Computed values

According to r2SCAN, PdCu3 (I4/mmm) has a net spin moment of 0.0 Bohr magnetons per atom.
According to r2SCAN+U, PbZn2O4 (Cmmm) has a formation energy of -1.2 eV per atom.
According to HSE06+D3, P2O3 (phosphorus trioxide) (P2_1) has a volume per atom of 13 A^3/atom. In the lab, P2O3 (P21/m) shows a volume of 16.60 Å³/atom (diffraction).
According to r2SCAN, ScPaHf23Si7O64 (P1) has a net spin moment of 0.0 Bohr magnetons per atom.
At the r2SCAN+D4 level, BiRhTe (P3m1) shows a ρ of 9.92 g/cm^3 and a total density of states (TDOS) at E_F of 0.696 per eV per atom. In the lab, BiRhTe (pyrite type) shows a density of 10.61 g/cm³ (298 K, X-ray density).
At the G0W0 from r2SCAN level, Ba6Al2O9 (I4/m) shows a bandgap calculated with G0W0 of 4.58 eV.
At the r2SCAN+U level, the (100) face of Cd2Ta2O7 (cadmium pyrotantalate) (Fd-3m) (remark: may be polar) shows a surface energy per unit area of 1.5 J m-2.
According to r2SCAN, Ta7N9 (C2/m) has a ρ of 12.94 g/cm^3, a cohesive energy of 7.42 eV per atom and a total density of states (TDOS) at E_F of 0.20 per eV per atom.